DFT results

Calculations on an ultrathin sheet of TaSe2 [P63/mmc, hexagonal] (1 ML) with LDA yield a work function Φ of 5.5 eV. When TaSe2 (P63/mmc) is measured, the work function is 5.5 eV (film, 4 layers, in-situ ultraviolet photoemission).